Calculated properties

TaVS$_{5}$ in Pmm2; PBE; volume: 30.3 Å³/atom
Ba$_{2}$OsInO$_{6}$ in Fm-3m; r2SCAN (remark: not the ground state); volume: 14.0 Å³/atom
ordered Hg$_{0.5}$Zn$_{0.5}$Se in P3m1, [0001] axis strained uniaxially by -2%; PBEsol; volume: 25.4 Å³/atom
hexagonal close-packed elemental magnesium; r2SCAN; volume: 22.4 Å³/atom; vs experimental value: volume 23.79 Å³/atom (diffraction)
Zn$_{2}$BiNbN$_{4}$ in Pm, (010)-plane biaxial strain: +1.5%; PET-OMAD-S (machine-learned potential); volume: 13.4 Å³/atom
CuSn$_{2}$ZnO$_{4}$ in P4mm, under an applied pressure of 8 GPa; rVV10; volume: 13.3 Å³/atom
titanium monosilicide in F-43m, under an applied pressure of 12 GPa; SevenNet-0 (machine-learned potential); volume: 20.9 Å³/atom
MnFe$_{3}$Pd$_{2}$Pt$_{2}$ in P4mm, [001] axis strained uniaxially by -1.2%; PET-OMat-S (machine-learned potential); volume: 14.1 Å³/atom
Ga4AlP4As in Imm2; PBEsol; volume: 20.7 Å³/atom
hafnium(IV) oxide in P4$_{2}$/nmc; PET-OMat-S (machine-learned potential); volume: 11.2 Å³/atom; vs experimental value: HfO2 (P21/c): volume 11.53 Å³/atom (diffraction)
Fe$_{4}$PtPdNi$_{2}$ in Pmm2, (100)-plane biaxial strain: -1.5%; PET-OMat-S (machine-learned potential); volume: 12.5 Å³/atom
ordered Sc$_{0.25}$In$_{0.25}$Al$_{0.5}$N in Pm; PBE; volume: 12.9 Å³/atom
ordered GeS$_{0.5}$Se$_{0.5}$ in Pm, (001)-plane biaxial strain: +3%; LDA; volume: 21.3 Å³/atom
thallium(I) metaphosphate in P-42$_{1}$c, [001] axis strained uniaxially by +1%; PBEsol; volume: 16.0 Å³/atom
RuCo$_{3}$Si$_{4}$ in R3, (0001)-plane biaxial strain: +1.5%; CHGNet 0.3.0 (machine-learned potential); volume: 11.6 Å³/atom
BaSrTa2O6 in P4/mmm; PET-OMat-S (machine-learned potential); volume: 13.7 Å³/atom
SiSn in R3m; PBEsol; volume: 26.8 Å³/atom
ZrTa$_{2}$C$_{3}$ in P2$_{1}$/m; r2SCAN; volume: 11.7 Å³/atom
hexagonal close-packed nickel; revPBE; volume: 11.2 Å³/atom; vs experimental value: Ni (Fm-3m): volume 10.94 Å³/atom (293 K, diffraction)
Cs2ClBr in P4/mmm; PET-OMAD-S (machine-learned potential); volume: 35.8 Å³/atom
BaPbHf$_{2}$O$_{6}$ in P4/mmm; r2SCAN; volume: 14.2 Å³/atom
ordered InSe$_{0.5}$S$_{0.5}$ in P-6m2, ordered P-6m2 structure with 0% unlike-atom pairs; PET-OMat-S+D3(BJ) (machine-learned potential); volume: 27.7 Å³/atom
TiNbSi$_{2}$ in Immm; PBEsol; volume: 14.9 Å³/atom
Na$_{5}$LiF$_{6}$ in P-3m1; PW91; volume: 12.3 Å³/atom